Simulation summary

Formula  Symmetry  Case  expt.  Functional  Result
rhombohedral AlBN2  R3m  Al_{B}⁰ defect, cell size N_atoms = 28  -  HSE06@PBE  calculated maximum gap around the Fermi energy 4.484 eV; calculated HOMO-LUMO energy gap ΔE_HL 4.484 eV
cubic ZrOSe (001)  P213  8.7 Å thick film  -  PBEsol  mean nearest-neighbour (NN) spacing 2.202 Å; extent of the slab's atomic coordinates along the surface normal 7.064 Å; minimum nearest-neighbour distance 1.902 Å
trigonal Sn2GeSi  P3m1  -  -  PBE  lowest Γ-point phonon frequency excluding acoustic modes (imaginary reported as negative) 40.78 cm-1
Si3C  P-4m2  -  -  LDA  mean density of states in a window of roughly ±0.4 eV centred on E_F 0.129 states/eV per atom
Sn2GeSi3N8  Pm  -  -  HSEsol  calculated maximum gap around the Fermi energy 3.249 eV; calculated HOMO-LUMO energy gap ΔE_HL 3.249 eV
monoclinic CoNiSi2  P21  -  -  PW91  mean density of states in a window of roughly ±0.2 eV centred on E_F 0.402 states/eV per atom
marcasite FeTe2  Pnnm  -  -  r2SCAN  mean density of states in a window of roughly ±0.4 eV centred on E_F 0.129 states/eV per atom
orthorhombic Pd2GeSi  Pmn21  -  -  rev-vdW-DF2  mean density of states in a window of roughly ±0.2 eV centred on E_F 0.259 states/eV per atom
rhombohedral Ga3AlO6  R3  -  Al0.5Ga1.5O3 (alloy, monoclinic beta, C2/m): band gap = 5.15 eV (film, XPS energy loss onset)  PBE0@PBE  calculated maximum gap around the Fermi energy 5.405 eV; calculated HOMO-LUMO energy gap ΔE_HL 5.405 eV
thortveitite-type indium disilicate (110)  -  5.2 Å thick film  -  HSE06@PBE  calculated E_gap 3.68 eV
TiTaNbC3  Imm2  neutral C vacancy (site 2 of 3), 30-atom cell  -  PBEsol  mean density of states in a window of roughly ±0.4 eV centred on E_F 0.308 states/eV per atom
orthorhombic Nb3VO8  C222  -  -  PBEsol  lattice parameter a 5.588 Å; unit-cell parameter b 8.626 Å; unit cell dimension c 5.588 Å; ρ_calc 5.642 g cm⁻³; mean nearest-neighbour (NN) spacing 1.961 Å; mean bond length at the Nb site for 6-fold coordination 2.022 Å